First-principles data

r²SCAN+rVV10 predicts that CsLiGeF6 (P312) (+3% biaxial strain in the (0001) plane, other dimensions held) has an E_strain of 5.851 meV atom⁻¹ and a mean in-plane stress σ∥ (positive = tensile) of 1.778 GPa.

r²SCAN+D3(BJ) gives rhombohedral gallium monosulfide (R3m, No. 160) (-1.5% isotropic strain within the (0001) plane) a computed band-gap energy of 2.03 eV. Experiment gives GaS (3-layer polytype, R3m) a band gap of 2.53 eV (nanostructure, optical).

EAM (force field) predicts that cubic Ti-Cu compound Ti3Cu (Pm-3n, No. 223) has a G_VRH of 26.42 GPa, a polycrystalline Young's modulus (Hill) of 72.61 GPa, a second-order elastic constant C11 of 210.5 GPa, a second-order elastic constant C12 of 38.65 GPa, a second-order elastic constant C44 of 8.55 GPa and a Voigt-Reuss-Hill Poisson ratio ν_VRH of 0.374.

PBEsol+SOC gives cubic Ti-Sn compound Ti3Sn (Pm-3m, No. 221) (remark: without LO-TO splitting) a highest-frequency Γ mode without LO–TO splitting of 247 1/cm.

r2SCAN gives tetragonal titanium gallium antimonide (TiGaSb) (P4/nmm, No. 129) a ρ(300 K) of 65.0 uOhm cm.

r²SCAN+SOC predicts that HfPdCuSn (F-43m) has an average DOS within approximately ±0.2 eV of the Fermi level of 0.321 states/eV per atom and a mean Fermi speed of 7.297 10⁵ m/s.

OFR2 gives cubic Mg-Ti-Cu-Zn compound MgTiCuZn (F-43m, No. 216) (under biaxial strain of +3% in the (110) plane, other dimensions fixed) an average DOS within approximately ±0.2 eV of the Fermi level of 0.546 states/eV per atom and a mean Fermi speed of 4.063 10⁵ m/s.

r2SCAN gives orthorhombic CPb2Si5 (Cmm2, No. 35) (lattice parameters set to Sn2Si5C values) an average nearest-neighbor distance of 2.200 angstrom and an average Pb-site bond length (4 nearest neighbors) of 2.523 angstrom.

PET-MAD-S 1.6 (machine-learned potential) gives Nb3Mo5 (Cmmm) a G_VRH of 69.00 GPa, a polycrystalline Young's modulus (Hill) of 180.3 GPa, a Voigt-Reuss-Hill Poisson ratio ν_VRH of 0.306, a longitudinal sound speed in the polycrystalline material of 5.094 km/s, an isotropic aggregate VS of 2.692 km/s and a Debye temperature derived from elastic moduli of 351.7 K.

PBEsol gives B11 TiAu (P4/nmm) a bulk modulus B of 162 GPa.

r2SCAN predicts that Li2MgGeSe3S (P1) has a mean separation ⟨d⟩ between selenium and its 4 closest neighbors of 2.517 angstrom.

MACE-MPA-0 (machine-learned potential) predicts that Ni6InSn (P-6m2) has an atomic volume of 13.0 Å³ per atom.

r2SCAN predicts that trigonal Al2AsGa2N3 (P3m1, No. 156) (under biaxial strain of +3% in the (0001) plane, other dimensions fixed) (remark: without LO-TO splitting) has a highest-frequency Γ mode without LO–TO splitting of 690 1/cm.

r2SCAN gives cubic titanium niobium carbide (TiNb3C4) (Pm-3m, No. 221) a min. optical phonon freq. at Γ (imag. as negative) of 216.5 1/cm.

PET-OMAD-S+D3(BJ) (machine-learned potential) predicts that Ag2GaBTe4 (I-4) has an atomic volume of 25.8 Å³ per atom.

HISS gives trigonal strontium manganese antimonide (SrMn2Sb2) (P-3m1, No. 164) (+2% isotropic strain within the (0001) plane) (remark: not the ground state; doubtful: it relaxed to a cell whose proportions differ from the given one's by over 8%) a magnetization M of 2.00 μB per atom.

HISS gives Mg2AgGaTe4 (I-42m) (+4.5% uniaxial strain along [001], other dimensions held) a computed band-gap energy of 2.40 eV.

HSE06 gives trigonal Ca-Zn compound Ca2Zn3 (P-3m1, No. 164) a computed band-gap energy of 0.00 eV.

HSE06 predicts that tetragonal Co-Pt-Ni compound Co2PtNi (I4/mmm, No. 139) has a min. optical phonon freq. at Γ (imag. as negative) of 127.7 1/cm.

PET-OMat-S (machine-learned potential) gives tetragonal barium strontium telluride (Ba4SrTe5) (I4/mmm, No. 139) (remark: without LO-TO splitting) a highest-frequency Γ mode without LO–TO splitting of 126 1/cm.

rev-vdW-DF2 predicts that trigonal Re4S3Se5 (P3m1, No. 156) (lattice parameters set to W4S3Se5 values) has a computed band-gap energy of 0.00 eV.

r2SCAN gives AlN (F-43m) (+3% biaxial strain in the (001) plane, other dimensions held) an average nearest-neighbor distance of 1.929 angstrom, a minimum first-shell coordination distance d_min of Al of 1.929 angstrom and a distance from aluminum to the furthest atom in its first coordination sphere of 1.929 angstrom.

PBEsol predicts that tetragonal manganese germanide (Mn3Ge) (I4/mmm, No. 139) (-0.5% isotropic strain within the (100) plane) (remark: not the ground state) has a c of 6.813 angstrom, a mass per unit volume of 8.598 g/cc, an average nearest-neighbor distance of 2.495 angstrom, a minimum first-shell coordination distance d_min of Mn of 2.495 angstrom, a distance from manganese to the furthest atom in its first coordination sphere of 2.595 angstrom and a lattice strain perpendicular to the (100) planes of 0.600 %. When unstrained Mn3Ge (tetragonal D0_22 Heusler, I4/mmm) is measured, a = 3.816, c = 7.261 Å.

SG4 predicts that Zr2P2O (C2/m) (-3% biaxial strain in the (100) plane) has an atomic volume of 17.2 Å³ per atom.

PET-OMat-S (machine-learned potential) gives HfTi2SnC4 (P3m1) a formation energy of -0.02 eV atom⁻¹.

PET-MAD-S 1.6 (machine-learned potential) gives orthorhombic Pd-Pt-Ag compound PdPt5Ag2 (Immm, No. 71) a G_VRH of 49.59 GPa, a polycrystalline Young's modulus (Hill) of 136.8 GPa, a max. Γ phonon freq. (computed cell) of 210.6 1/cm, an E_mix (ref. Pd3Ag and Pt3Ag, both Cmmm) of 12.24 meV atom⁻¹, a Voigt-Reuss-Hill Poisson ratio ν_VRH of 0.379 and a longitudinal sound speed in the polycrystalline material of 3.852 km/s.

HSE06 gives cubic La-Y-Pd-Zn compound LaYPdZn (F-43m, No. 216) a min. optical phonon freq. at Γ (imag. as negative) of 42.25 1/cm.

PET-OMAD-S (machine-learned potential) predicts that rhombohedral vanadium rhodium carbide (V2RhC) (R3m, No. 160) has a second-order elastic constant C44 of 79.60 GPa, a Voigt-Reuss-Hill Poisson ratio ν_VRH of 0.310, a longitudinal sound speed in the polycrystalline material of 6.925 km/s, an isotropic aggregate VS of 3.632 km/s and a Debye temperature derived from elastic moduli of 541.4 K.

HSE06 gives monoclinic Hg3STe4Zn2 (Cm, No. 8) a formation energy of -0.41 eV atom⁻¹.

HSE06 predicts that monoclinic Ta-Nb compound Ta2Nb (C2/m, No. 12) has a computed band-gap energy of 0.00 eV.

PBEsol gives rhombohedral MoNb2P6V2W (R3, No. 146) an average DOS within approximately ±0.4 eV of the Fermi level of 0.446 states/eV per atom, a G_VRH of 132.1 GPa, a polycrystalline Young's modulus (Hill) of 327.3 GPa, a second-order elastic constant C11 of 308.7 GPa, a second-order elastic constant C12 of 108.4 GPa and a second-order elastic constant C13 of 167.3 GPa.

PET-OMat-S (machine-learned potential) gives Mg7S3SeTe3 (R3m) a second-order elastic constant C44 of 11.52 GPa, a Voigt-Reuss-Hill Poisson ratio ν_VRH of 0.342, a longitudinal sound speed in the polycrystalline material of 4.477 km/s, an isotropic aggregate VS of 2.195 km/s and a Debye temperature derived from elastic moduli of 241.1 K.